Calculated properties

Zr$_{3}$MnO (No. 63)
functional: PET-MAD-S 1.6 (machine-learned potential)
Voigt–Reuss–Hill shear modulus: 62.99 GPa
Young's modulus (Voigt–Reuss–Hill average): 164.8 GPa
Poisson's ratio (Hill): 0.308
polycrystalline longitudinal elastic wave velocity v$_{l}$: 5.658 km/s
S-wave velocity of the polycrystalline material: 2.979 km/s
θ$_{D}$ from the mean sound velocity: 392.5 K

ordered Ta$_{0.375}$Nb$_{0.625}$N (No. 156)
functional: MACE-MPA-0 (machine-learned potential)
V/N: 10.9 Å3/atom

Ti4InN2S (P-6m2), +2.4% biaxial strain in the (11-20) plane, other dimensions held
functional: HSEsol
computed E$_{g}$: 0.00 eV

La2RhIn8 (P4/mmm), +0.75% shear strain between [001] and [110]
functional: r2SCAN meta-GGA
DOS near E$_{F}$ (about ±0.4 eV): 0.395 states/eV per atom
E$_{strain}$: 0.168 meV per atom
stress in shear: 0.266 GPa

Sr2Ca2Bi2Se (I4/mmm), at 1 GPa
functional: WC
V/N: 33.8 Å3/atom

Au$_{2}$Nb (No. 191)
functional: rMS-RPBEl
V/N: 16.9 Å3/atom
experimental value: volume = 16.69 Å³/atom (diffraction)

Au$_{2}$NiCo$_{3}$Mn$_{2}$N (No. 42), biaxially strained by -2.25% in the (001) plane
functional: r2SCAN meta-GGA
length of lattice vector a: 7.225 Å
length of lattice vector b: 7.605 Å
c-axis lattice parameter: 7.878 Å
mass density: 11.56 g/cm3
average distance from each atom to its closest neighbor: 2.106 Å
shortest Co–neighbor distance in the first coordination shell: 1.942 Å

Be$_{2}$Si$_{2}$NAs$_{3}$ (No. 5)
functional: DD-r2SCANH
computed E$_{g}$: 1.49 eV

KLi2LaCl6 (R3)
functional: DFT (PBEsol)
remark: doubtful
hole conductivity effective mass (directional harmonic mean): 2.989 mₑ

VTiO$_{4}$ (No. 119)
functional: DFT (PBEsol)
ΔH$_{f}$: -2.77 eV per atom

AlGa$_{2}$ScN$_{4}$ (No. 25)
functional: DFT (PBEsol)
refractive index n (λ = 193 nm): 2.110
absorption index k at 193 nm: 1.855
directionally averaged long-wavelength refractive index: 2.449

Al$_{2}$In$_{4}$Sb$_{3}$As$_{3}$ (No. 115), ε$_{biax}$ = +2.4% in the (001) plane, all other strains zero
functional: r2SCAN meta-GGA
remark: doubtful
absorption index k at 589 nm: 1.124

cubic CaSiO3 perovskite (Pm-3m), -4.5% uniaxial strain along [001], other dimensions held
functional: rigid-ion Morse (force field)
E$_{strain}$: 21.23 meV per atom
longitudinal stress in uniaxial tension (+) or compression (−): -16.76 GPa

AlTiN$_{2}$ (No. 8)
functional: r2SCAN+rVV10
DOS near E$_{F}$ (about ±0.4 eV): 0.305 states/eV per atom

Al$_{4}$AuNi (No. 156)
functional: PET-OMat-S (machine-learned potential)
ΔH$_{f}$: -0.22 eV per atom

MnSO4 (Cmcm), +4.5% shear strain between [010] and [100]
functional: LDA+U
computed E$_{g}$: 3.22 eV